With LDA, we obtain for rhombohedral Nb2NiAl3 in R-3m, No. 166 (remark: doubtful: it includes the strain energy of another functional's geometry) a formation energy of -0.50 eV/atom.

Calculations on tetragonal TiCoNiAl in P4_222, No. 93 with PBEsol yield a formation energy of -0.53 eV/atom.

Calculations on tetragonal Ti2TaFe in I4/mmm, No. 139 with PET-OMat-S (machine-learned potential) yield a formation energy of -0.13 eV/atom.

Calculations on KYSiSe2S2 in P21 with PBEsol yield a formation energy of -1.34 eV/atom.

Calculations on hexagonal ScB2N3 in P6_3/m, No. 176 with LDA (remark: doubtful: it includes the strain energy of another functional's geometry) yield a formation energy of -1.36 eV/atom.

With PBEsol, we obtain for tetragonal TbPdAl5 in P4/mmm, No. 123 a formation energy of -0.56 eV/atom.

With BLYP, we obtain for CsAgCdS2 in I-4m2 a formation energy of -0.80 eV/atom.

With OFR2, we obtain for tetragonal Au2ZnGa3 in P4_2/mcm, No. 132 (remark: doubtful: it includes the strain energy of another functional's geometry) a formation energy of -0.20 eV/atom.

Calculations on tetragonal Hf2Cu2AlSiAs2 in P-4m2, No. 115 with r²SCAN+SOC yield a formation energy of -0.54 eV/atom.

With WC, we obtain for orthorhombic WV2C in Cmcm, No. 63 (remark: doubtful: it includes the strain energy of another functional's geometry) a formation energy of -0.30 eV/atom.

Calculations on Hf6Al2C in Fm-3m with SevenNet-0 (machine-learned potential) yield a formation energy of -0.47 eV/atom.

With r2SCAN, we obtain for tetragonal Ag5HCl4 in I4/mmm, No. 139 a formation energy of -0.40 eV/atom.

Calculations on cubic SrB6 (strontium hexaboride) in Pm-3m, No. 221 with PET-OMat-S (machine-learned potential) yield a formation energy of -0.44 eV/atom. As measured, SrB6 (Pm-3m) has a formation enthalpy of -50.4 kcal/mol (298 K).

Calculations on hexagonal TaW2AlC2 in P6_3/mmc, No. 194 with r2SCAN yield a formation energy of -0.23 eV/atom.

Calculations on trigonal CdAg2C2O6 in P-3, No. 147 with r²SCAN+rVV10 yield a formation energy of -1.11 eV/atom.

Calculations on trigonal ordered Al0.5Ga0.5P0.75As0.25 in P3m1, No. 156 with RPA@r²SCAN yield a formation energy of -0.62 eV/atom.

With r2SCAN, we obtain for rhombohedral NaRuO3 in R-3m, No. 166 a formation energy of -1.29 eV/atom.

Calculations on β-strontium disilicide with r²SCAN+D3(BJ) yield a formation energy of -0.45 eV/atom. As measured, SrSi2 (I41/amd) has a formation enthalpy of -120.9 kJ/mol (298 K, Knudsen effusion mass spectrometry and weight loss).

Calculations on GaAl4As5 in I-4m2 with vdW-DF3-opt2 (remark: doubtful: it includes the strain energy of another functional's geometry) yield a formation energy of -0.49 eV/atom.

With optPBE-vdW, we obtain for D022 VPd3 (remark: not the ground state) a formation energy of -0.24 eV/atom.

Calculations on trigonal Cd3Zn3Se5Te in P3m1, No. 156 with PBEsol yield a formation energy of -0.55 eV/atom.

Calculations on MgZn3Se4 in P-43m with PBEsol yield a formation energy of -0.79 eV/atom.

Calculations on trigonal Ga2Au2Sn in P3m1, No. 156 with PBEsol yield a formation energy of -0.06 eV/atom.

With PET-OMat-S (machine-learned potential), we obtain for hexagonal CoGe (cobalt monogermanide) in P6_3/mmc, No. 194 (started as P63/mmc) a formation energy of -0.17 eV/atom.